| Crystal | Symmetry | Functional | Remark | Result | experiment |
|---|---|---|---|---|---|
| intermetallic WMoAl$_{10}$ | P312, trigonal | EAM (force field) | - | arithmetic mean of the Voigt and Reuss shear moduli 20.88 GPa; polycrystalline Young's modulus (Hill) 56.93 GPa; c$_{11}$ 107.7 GPa; c$_{12}$ 60.98 GPa; c$_{13}$ 45.22 GPa; c$_{33}$ 106.8 GPa | - |
| intermetallic CaLi$_{9}$Co$_{2}$ | P6/mmm, hexagonal | PET-OMat-S (machine-learned potential) | - | arithmetic mean of the Voigt and Reuss shear moduli 9.18 GPa; polycrystalline Young's modulus (Hill) 23.84 GPa; c$_{11}$ 40.31 GPa; c$_{12}$ 16.21 GPa; c$_{13}$ 9.23 GPa; c$_{33}$ 30.54 GPa | - |
| wurtzite InSb | - | DFT-PBE | doubtful | arithmetic mean of the Voigt and Reuss shear moduli 18.74 GPa; polycrystalline Young's modulus (Hill) 48.25 GPa; c$_{11}$ 64.77 GPa; c$_{12}$ 28.78 GPa; c$_{13}$ 18.95 GPa; c$_{33}$ 77.84 GPa | InSb (F-43m): shear modulus = 22.1 GPa (isotropic average of measured elastic constants); InSb (zincblende, F-43m): Young's modulus = 61.9 GPa (isotropic polycrystal average) |
| lead tin chloride (PbSnCl$_{4}$) | R$\bar{3}$m, rhombohedral | MACE-MPA-0 (machine-learned potential) | - | arithmetic mean of the Voigt and Reuss shear moduli 10.30 GPa; polycrystalline Young's modulus (Hill) 28.40 GPa; c$_{11}$ 51.71 GPa; c$_{12}$ 29.48 GPa; c$_{13}$ 35.07 GPa; c$_{33}$ 46.58 GPa | - |
| α-Mg$_{3}$Bi$_{2}$ | - | PET-OMat-S (machine-learned potential) | - | arithmetic mean of the Voigt and Reuss shear moduli 12.38 GPa; polycrystalline Young's modulus (Hill) 33.56 GPa; c$_{11}$ 56.03 GPa; c$_{12}$ 37.70 GPa; c$_{13}$ 23.96 GPa; c$_{33}$ 64.33 GPa | shear modulus = 13.4 GPa (resonant ultrasound spectroscopy), Young's modulus = 36 GPa (by resonant ultrasound spectroscopy) |
| rubidium thorium fluoride Rb2ThF6 | P-62m, no. 189 | SevenNet-0 (machine-learned potential) | - | arithmetic mean of the Voigt and Reuss shear moduli 17.12 GPa; polycrystalline Young's modulus (Hill) 45.14 GPa; c$_{11}$ 61.75 GPa; c$_{12}$ 32.34 GPa; c$_{13}$ 20.54 GPa; c$_{33}$ 107.1 GPa | - |
| tantalum chromium nitride (TaCrN$_{2}$) | P4/mmm, tetragonal | PET-OMat-S (machine-learned potential) | - | arithmetic mean of the Voigt and Reuss shear moduli 101.2 GPa; polycrystalline Young's modulus (Hill) 269.9 GPa; c$_{11}$ 404.4 GPa; c$_{12}$ 254.8 GPa; c$_{13}$ 129.7 GPa; c$_{33}$ 583.6 GPa | - |
| intermetallic Co$_{3}$Pt$_{2}$Ni$_{3}$ | P$\bar{4}$m2, tetragonal | EAM (force field) | - | arithmetic mean of the Voigt and Reuss shear moduli 60.56 GPa; polycrystalline Young's modulus (Hill) 165.0 GPa; c$_{11}$ 242.3 GPa; c$_{12}$ 179.2 GPa; c$_{13}$ 179.1 GPa; c$_{33}$ 241.9 GPa | - |
| Te$_{2}$Ta$_{2}$S$_{9}$ | Fdd2, orthorhombic | MACE-MPA-0+D3(BJ) (machine-learned potential) | - | arithmetic mean of the Voigt and Reuss shear moduli 9.79 GPa; polycrystalline Young's modulus (Hill) 26.25 GPa; VRH Poisson's ratio 0.340; polycrystalline longitudinal sound velocity 2.843 km/s; transverse wave speed c$_{T}$ in a polycrystalline solid 1.399 km/s; elastic Debye temperature θ$_{D}$ 164.2 K | - |
| In3PAsSb | Imm2 | PET-MAD-S 1.6 (machine-learned potential) | - | arithmetic mean of the Voigt and Reuss shear moduli 25.21 GPa; polycrystalline Young's modulus (Hill) 65.41 GPa; VRH Poisson's ratio 0.297; hardness (Vickers, empirical estimate) 3.806 GPa; polycrystalline longitudinal sound velocity 4.037 km/s; transverse wave speed c$_{T}$ in a polycrystalline solid 2.168 km/s | - |
| MgZnIn$_{4}$N$_{4}$F$_{4}$ | F$\bar{4}$3m, cubic | SevenNet-0 (machine-learned potential) | - | arithmetic mean of the Voigt and Reuss shear moduli 24.94 GPa; polycrystalline Young's modulus (Hill) 68.02 GPa; c$_{11}$ 105.9 GPa; c$_{12}$ 71.87 GPa; c$_{44}$ 32.22 GPa; VRH Poisson's ratio 0.364 | - |
| magnesium cadmium cobalt oxide (Mg$_{2}$CdCo$_{3}$O$_{6}$) | P3m1, trigonal | PET-OMat-S (machine-learned potential) | - | arithmetic mean of the Voigt and Reuss shear moduli 69.53 GPa; polycrystalline Young's modulus (Hill) 180.5 GPa; c$_{11}$ 247.0 GPa; c$_{12}$ 102.2 GPa; c$_{13}$ 95.82 GPa; c$_{33}$ 259.9 GPa | - |
| RbPb2AsBr2 | P-6m2 | PET-OMat-S (machine-learned potential) | - | arithmetic mean of the Voigt and Reuss shear moduli 10.46 GPa; polycrystalline Young's modulus (Hill) 27.51 GPa; c$_{11}$ 35.40 GPa; c$_{12}$ 21.15 GPa; c$_{13}$ 15.66 GPa; c$_{33}$ 48.55 GPa | - |
| InGa$_{4}$AsSb$_{4}$ | R3m, rhombohedral | PET-MAD-S 1.6 (machine-learned potential) | - | arithmetic mean of the Voigt and Reuss shear moduli 27.72 GPa; polycrystalline Young's modulus (Hill) 69.91 GPa; c$_{11}$ 88.37 GPa; c$_{12}$ 28.96 GPa; c$_{13}$ 25.71 GPa; c$_{33}$ 101.8 GPa | - |
| potassium lithium chromium oxide (K$_{3}$LiCr$_{2}$O$_{8}$) | P$\bar{3}$m1, trigonal | PET-OMat-S+D3(BJ) (machine-learned potential) | - | arithmetic mean of the Voigt and Reuss shear moduli 14.98 GPa; polycrystalline Young's modulus (Hill) 39.55 GPa; c$_{11}$ 61.17 GPa; c$_{12}$ 35.22 GPa; c$_{13}$ 10.84 GPa; c$_{33}$ 93.94 GPa | - |
| NiO | R-3m | PBEsol+U | - | arithmetic mean of the Voigt and Reuss shear moduli 116.5 GPa; polycrystalline Young's modulus (Hill) 298.2 GPa; c$_{11}$ 368.7 GPa; c$_{12}$ 142.4 GPa; c$_{13}$ 163.2 GPa; c$_{33}$ 356.5 GPa | shear modulus = 90.5 GPa (trigonal, single crystal, 296 K, Hill average from single-crystal constants, ultrasonic pulse), Young's modulus = 231.9 GPa (single crystal, 298 K, Voigt-Reuss-Hill average of measured pseudocubic elastic constants) |
| indium gallium aluminum phosphide (In$_{2}$GaAlP$_{4}$) | P3m1, trigonal | GFN1-xTB (tight binding) | - | arithmetic mean of the Voigt and Reuss shear moduli 29.90 GPa; polycrystalline Young's modulus (Hill) 78.55 GPa; c$_{11}$ 110.0 GPa; c$_{12}$ 49.82 GPa; c$_{13}$ 42.73 GPa; c$_{33}$ 143.4 GPa | - |
| yttrium gallium nitride (YGaN$_{2}$) | P3m1, trigonal | DFT-PBEsol | - | arithmetic mean of the Voigt and Reuss shear moduli 37.21 GPa; polycrystalline Young's modulus (Hill) 101.8 GPa; c$_{11}$ 187.0 GPa; c$_{12}$ 91.26 GPa; c$_{13}$ 106.1 GPa | - |
| Sc2AlN3 | I4/mmm | SevenNet-l3i5 (machine-learned potential) | - | arithmetic mean of the Voigt and Reuss shear moduli 136.8 GPa; polycrystalline Young's modulus (Hill) 338.4 GPa; c$_{11}$ 410.4 GPa; c$_{12}$ 103.5 GPa; c$_{13}$ 137.3 GPa; c$_{33}$ 355.7 GPa | - |
| iron phosphide (Fe$_{4}$P) | Pm$\bar{3}$m, cubic | MACE-MPA-0 (machine-learned potential) | - | arithmetic mean of the Voigt and Reuss shear moduli 59.44 GPa; polycrystalline Young's modulus (Hill) 157.3 GPa; c$_{11}$ 358.3 GPa; c$_{12}$ 42.81 GPa; c$_{44}$ 26.58 GPa | Fe4P (amorphous): Young's modulus = 130 GPa |
| zinc-blende AlP | F-43m | DFT-PBEsol | - | arithmetic mean of the Voigt and Reuss shear moduli 45.75 GPa; polycrystalline Young's modulus (Hill) 116.8 GPa; total energy per atom referenced to the wurtzite (B4) structure -3.22 meV per atom; VRH Poisson's ratio 0.276; hardness (Vickers, empirical estimate) 6.909 GPa | Vickers hardness = 9.4 GPa (zincblende) |
| GaAlNP | Pmm2, orthorhombic | PET-MAD-S 1.6 (machine-learned potential) | - | arithmetic mean of the Voigt and Reuss shear moduli 71.19 GPa; polycrystalline Young's modulus (Hill) 179.2 GPa; VRH Poisson's ratio 0.258; hardness (Vickers, empirical estimate) 10.75 GPa; polycrystalline longitudinal sound velocity 7.487 km/s; transverse wave speed c$_{T}$ in a polycrystalline solid 4.274 km/s | - |
| otavite (CdCO$_{3}$) | R$\bar{3}$c, rhombohedral | DFT-PBE | - | arithmetic mean of the Voigt and Reuss shear moduli 31.85 GPa; polycrystalline Young's modulus (Hill) 85.40 GPa; c$_{11}$ 163.8 GPa; c$_{12}$ 83.52 GPa; c$_{13}$ 64.97 GPa | - |
| 6H-ZnS | - | DFT (r2SCAN) | - | arithmetic mean of the Voigt and Reuss shear moduli 35.63 GPa; polycrystalline Young's modulus (Hill) 92.85 GPa; c$_{11}$ 129.3 GPa; c$_{12}$ 59.95 GPa; c$_{13}$ 45.13 GPa | ZnS (phase not stated): Young's modulus = 74 GPa; ZnS (sphalerite, F-43m): shear modulus = 32.3 GPa |
| In$_{3}$PAs$_{2}$ | I$\bar{4}$m2, tetragonal | optB88-vdW | doubtful | arithmetic mean of the Voigt and Reuss shear moduli 23.03 GPa; polycrystalline Young's modulus (Hill) 60.09 GPa; c$_{11}$ 86.56 GPa; c$_{12}$ 26.37 GPa; c$_{13}$ 40.90 GPa; c$_{33}$ 71.70 GPa | - |
| magnesium zinc oxide (MgZnO$_{2}$) | P3m1, trigonal | DFT (r2SCAN) | - | arithmetic mean of the Voigt and Reuss shear moduli 46.31 GPa; polycrystalline Young's modulus (Hill) 124.8 GPa; energy per atom referenced to the Pmn21 structure 0.44 meV per atom | - |
| InGa$_{2}$B$_{3}$As$_{2}$P$_{4}$ | P1, triclinic | PET-MAD-S 1.6 (machine-learned potential) | - | arithmetic mean of the Voigt and Reuss shear moduli 64.03 GPa; polycrystalline Young's modulus (Hill) 157.0 GPa; VRH Poisson's ratio 0.226; hardness (Vickers, empirical estimate) 9.668 GPa; polycrystalline longitudinal sound velocity 6.343 km/s; transverse wave speed c$_{T}$ in a polycrystalline solid 3.773 km/s | - |
| cristobalite-type BPO$_{4}$ | - | MACE-MPA-0 (machine-learned potential) | - | arithmetic mean of the Voigt and Reuss shear moduli 60.91 GPa; polycrystalline Young's modulus (Hill) 134.2 GPa; c$_{11}$ 154.6 GPa; c$_{12}$ -45.28 GPa; c$_{13}$ 41.23 GPa; c$_{33}$ 148.2 GPa | - |
| Ti$_{4}$In$_{2}$SiO | P$\bar{3}$m1, trigonal | MACE-MPA-0 (machine-learned potential) | - | arithmetic mean of the Voigt and Reuss shear moduli 31.46 GPa; polycrystalline Young's modulus (Hill) 86.25 GPa; c$_{11}$ 123.6 GPa; c$_{12}$ 88.36 GPa; c$_{13}$ 111.4 GPa; c$_{33}$ 185.1 GPa | - |
| Sb$_{2}$Te$_{3}$ | R$\bar{3}$m, rhombohedral | vdW-DF-cx | - | arithmetic mean of the Voigt and Reuss shear moduli 27.46 GPa; polycrystalline Young's modulus (Hill) 68.90 GPa; c$_{11}$ 86.38 GPa; c$_{12}$ 23.00 GPa; c$_{13}$ 34.83 GPa; c$_{33}$ 64.01 GPa | shear modulus = 18 GPa (polycrystal, 300 K, resonant ultrasound), Young's modulus = 45 GPa (polycrystal, 300 K, resonant ultrasound) |
| lead tin selenide (Pb$_{4}$SnSe$_{5}$) | I4/mmm, tetragonal | DFT-PBEsol | - | arithmetic mean of the Voigt and Reuss shear moduli 29.41 GPa; polycrystalline Young's modulus (Hill) 74.09 GPa; c$_{11}$ 88.54 GPa; c$_{12}$ 54.41 GPa; c$_{13}$ 10.69 GPa; c$_{33}$ 133.1 GPa | - |
| KBiHf2O6 | Amm2 | MACE-MPA-0 (machine-learned potential) | - | arithmetic mean of the Voigt and Reuss shear moduli 70.33 GPa; polycrystalline Young's modulus (Hill) 179.7 GPa; VRH Poisson's ratio 0.278; polycrystalline longitudinal sound velocity 5.336 km/s; transverse wave speed c$_{T}$ in a polycrystalline solid 2.961 km/s; elastic Debye temperature θ$_{D}$ 402.6 K | - |